crystal & space group & case & measured & functional & result \\
\hline
Cs4Ca4SbPAs2 & I4mm & - & - & DFT-PBEsol & average electron effective mass 0.23 mₑ \\
Ta3AlC2 MAX phase & - & - & a = 3.1, c = 19.2 Å (293 K, diffraction), density = 12.2 g/cm³ (theoretical density from lattice parameters) & DFT (r2SCAN) & lattice parameter along the a axis 3.087 Å; unit cell dimension c 19.20 Å; ρ_calc 12.44 g/cm^3; mean nearest-neighbour (NN) spacing 2.301 Å; minimum first-shell distance around C 2.187 Å; d_max from C to its first coordination shell 2.212 Å \\
Mg3Pt2Au & P4/mmm & -1.5% biaxial strain in the (110) plane & - & DFT (r2SCAN) & lattice parameter along the a axis 3.024 Å; unit cell dimension c 10.40 Å; ρ_calc 11.53 g/cm^3; mean nearest-neighbour (NN) spacing 2.706 Å; minimum first-shell distance around Pt 2.683 Å; d_max from Pt to its first coordination shell 3.024 Å \\
ScPdSi & P-6m2 & - & - & PET-OMAD-S (machine-learned potential) & volume 16.2 Å3/atom \\